PET-OMAD-S (machine-learned potential) predicts that ordered Ta0.5Nb0.5N [#5] has an average volume per atom of 10.7 Å³/atom. r²SCAN gives ScInGa2O6 [#146] an average volume per atom of 10.8 Å³/atom. GGA-PBE predicts that In3GaTe4 [I-42m] has an average volume per atom of 33.0 Å³/atom. GGA-PBEsol gives LiMgFe4O8 [F-43m] (remark: not the ground state; doubtful: the run may have ended in a false, metastable or unconverged electronic or spin state) an average volume per atom of 10.1 Å³/atom. r²SCAN predicts that Nb2AsP [Imm2] has an average volume per atom of 16.8 Å³/atom. GGA-PBEsol predicts that Pb3Sn2SeTe4 [#107] has an average volume per atom of 31.5 Å³/atom. MACE-MPA-0 (machine-learned potential) predicts that anatase hafnium(IV) oxide has an average volume per atom of 14.2 Å³/atom. When HfO2 (P21/c) is measured, the volume is 11.53 Å³/atom (diffraction). LDA predicts that Ga3P2As [P3m1] has an average volume per atom of 20.4 Å³/atom. MACE-MPA-0+D3(BJ) (machine-learned potential) gives ZnSnAsP [Cc] an average volume per atom of 23.8 Å³/atom. SevenNet-l3i5 (machine-learned potential) predicts that ZrPtSi [#62] has an average volume per atom of 16.6 Å³/atom. In the lab, ZrPtSi (Pnma) shows a volume of 16.17 Å³/atom (295 K, diffraction). LDA gives Fe2GeO4 (iron(II) orthogermanate) [#227] an average volume per atom of 10.1 Å³/atom. In experiments on it, the volume is 10.63 Å³/atom (diffraction). SevenNet-l3i5 (machine-learned potential) gives Au [Im-3m] an average volume per atom of 18.3 Å³/atom. When Au (Fm-3m) is measured, the volume is 16.96 Å³/atom (diffraction). GGA-PBEsol gives ordered Zr0.5Ti0.5O2 [#13] an average volume per atom of 12.8 Å³/atom. GGA-PBEsol gives Ba2ZrPbO6 [I4/m] an average volume per atom of 15.0 Å³/atom. GGA-PBE predicts that AlB3N2As2 [#44] has an average volume per atom of 16.3 Å³/atom. PBE+D4 gives CaSO4 [F-43m] an average volume per atom of 26.1 Å³/atom. In experiments on CaSO4 (Cmcm), the volume is 12.73 Å³/atom (diffraction). PBE+U gives BaSrTiSnO6 [#216] an average volume per atom of 13.7 Å³/atom. GGA-PBE predicts that beta-quartz GeO2 [P6222] has an average volume per atom of 16.8 Å³/atom. Measurements on GeO2 (P42/mnm) find a volume of 9.20 Å³/atom (diffraction). GGA-PBE predicts that BaPbTiSnO6 [Pm] has an average volume per atom of 13.9 Å³/atom. PET-MAD-S 1.6 (machine-learned potential) predicts that K4BePAs [#160] has an average volume per atom of 32.9 Å³/atom. PET-MAD-S 1.6 (machine-learned potential) gives InGaZnO4 [R3m] an average volume per atom of 11.6 Å³/atom. GGA-PBEsol gives GaAlO3 [#148] an average volume per atom of 9.1 Å³/atom. GGA-PBE gives Cs2NaScF6 [#123] an average volume per atom of 18.5 Å³/atom. r²SCAN predicts that ordered SnAs0.5P0.5 [#123] has an average volume per atom of 22.6 Å³/atom. SevenNet-l3i5 (machine-learned potential) predicts that ordered Sn0.25Ge0.25Si0.5O2 [#5] has an average volume per atom of 16.3 Å³/atom. GGA-PBE predicts that Rb2NiO2 [#139] has an average volume per atom of 23.7 Å³/atom. In the lab, it shows a volume of 22.82 Å³/atom (diffraction). PBE+D3(BJ) predicts that SnZnSe2 [R3m] has an average volume per atom of 26.8 Å³/atom. PET-OMat-S (machine-learned potential) gives RuCoAl2 [#4] an average volume per atom of 13.2 Å³/atom. rigid-ion Morse (force field) predicts that m-lithium zirconium oxide has an average volume per atom of 10.1 Å³/atom. r²SCAN predicts that zinc-blende InP [F-43m] has an average volume per atom of 25.8 Å³/atom. In the lab, it shows a volume of 25.03 Å³/atom (diffraction). PET-MAD-S 1.6 (machine-learned potential) gives YScN2 [#123] an average volume per atom of 13.1 Å³/atom. RPBE gives LuYIr6BC3 [P-6m2] an average volume per atom of 13.4 Å³/atom.